Simulation summary

1. In3GaAl2P6 in P3m1: r²SCAN theoretical energy gap 1.24 eV
2. ordered Sn0.5Ge0.5O2 in F-43m: MACE-MPA-0 (machine-learned potential) heat of formation -1.51 eV atom⁻¹
3. zinc-blende aluminum arsenide in F-43m: r²SCAN lattice constant a 5.677 Å, density ρ 3.699 g/cc, average nearest-neighbor distance ⟨dNN⟩ 2.458 Å; vs expt.: a = 5.66 Å (zincblende, 291 K), density = 3.76 g/cm³ (zincblende)
4. magnesium silicon nitride in R3m: PBE+D3(BJ) static dielectric constant 9.2; vs expt.: MgSiN2 (Pna21): static permittivity = 10 (powder)